| Crystal | Space group | System | Method | Remark | Result | observed |
|---|---|---|---|---|---|---|
| L12-ordered CuAu3 | - | - | PBEsol | - | formation energy -0.03 eV per atom | CuAu3 (phase not stated): formation enthalpy -16.1 kJ/mol (298 K) |
| Pb2SSe | R-3m, no. 166 | - | PBEsol0 | - | calculated smallest direct gap 1.216 eV | PbS0.5Se0.5 (alloy, Fm-3m): band gap 0.33 eV (300 K) |
| MgHgSeTe | P3m1, no. 156 | - | r2SCAN | without LO-TO splitting | highest zone-center phonon frequency 246 cm⁻¹ | - |
| ScCl3 | R-3, no. 148 | under biaxial strain of +4.5% in the (0001) plane, other dimensions fixed | PBE+D3(BJ) | doubtful | mean electron effective mass 6.29 electron masses | - |
| Hf2S3O | P2_1, no. 4 | (001) plane strained biaxially by +2.4% | PBE | - | longest distance from O to its first shell of neighbours 2.128 Å; strain normal to the (001) plane -1.780 % | - |
| CdZn3S2Se2 | P3m1, no. 156 | - | PBE | - | lowest optical phonon at the zone centre (negative if imaginary) 34.12 cm⁻¹ | - |
| W4SSe7 | Cm, no. 8 | - | LDA | - | volume 19.3 Å³ per atom | - |
| WRuIr2 | Pmm2 | - | r2SCAN+rVV10 | - | density of states within about 0.2 eV of the Fermi level 0.543 states/eV per atom; mean Fermi velocity 5.286 10⁵ m/s | - |
| 1T-HfS2 | P-3m1, no. 164 | (0001) plane strained biaxially by -1% | LDA | without LO-TO splitting | highest zone-center phonon frequency 348 cm⁻¹ | unstrained HfS2 (1T, P-3m1): highest zone-centre phonon 340.2 cm⁻¹ (300 K, Raman scattering) |
| ZrSi3O8 | P3 | - | HSE06 | - | calculated band gap 6.75 eV | - |
| Al4S3Se3 | P2/m, no. 10 | under uniaxial strain of +0.75% in the [100] direction | PBEsol+D3(BJ) | doubtful | hole mass (harmonic mean over directions) 0.564 m_e | - |
| ZrTiSe4 | P-4m2, no. 115 | under 2 GPa | PBE | doubtful | density of states within about 0.2 eV of the Fermi level 0.117 states/eV per atom | - |
| cubic BaZrO3 | Pm-3m | +1.2% uniaxial strain along [111] | revPBE | without LO-TO splitting | highest zone-center phonon frequency 470 cm⁻¹ | unstrained BaZrO3 (cubic perovskite, Pm-3m): highest zone-centre phonon 516 cm⁻¹ (single crystal, infrared reflectivity with Kramers-Kronig analysis) |
| IrNi2Au | Pmmm | at 3 GPa | PBE | doubtful | net magnetic moment 0.21 μB per atom | - |
| vacancy-ordered double perovskite K2PtBr6 | - | - | PBEsol | - | formation energy -1.14 eV per atom | formation enthalpy -1040 kJ/mol (single crystal, 298 K) |
| RuCo | C2/m, no. 12 | under uniaxial strain of +1.5% in the [010] direction | PBE | - | calculated band gap 0.00 eV | - |
| GeSi7 | Pmm2, no. 25 | +1.5% shear deformation between [100] and [010] | PET-OMAD-S (machine-learned potential) | without LO-TO splitting | highest zone-center phonon frequency 498 cm⁻¹ | - |
| TaVS5 | Pm, no. 6 | under 0.5 GPa | SCAN | - | net magnetic moment 0.01 μB per atom | - |
| HfZr2TiO8 | P-4m2, no. 115 | under 8 GPa | r2SCAN | - | volume 10.5 Å³ per atom | - |
| RbCdGeAs2 | P-1 | -1.2% uniaxial strain along [100] | HSE06@PBE | - | calculated smallest direct gap 1.322 eV | - |
| WTi3O8 | C2/m, no. 12 | - | PBE | - | formation energy -2.73 eV per atom | - |
| Y3ScIn2N6 | Pmmm, no. 47 | - | PBEsol | - | calculated band gap 0.40 eV | - |
| HfO2 | Pca21 | - | r2SCAN | - | formation energy -3.78 eV per atom | HfO2 (monoclinic, P21/c): formation enthalpy -1144.7 kJ/mol, or -3.9547 eV/atom (298 K) |
| Li2VNbO6 | Amm2 | - | MACE-MPA-0 (machine-learned potential) | - | lowest optical phonon at the zone centre (negative if imaginary) 83.59 cm⁻¹ | - |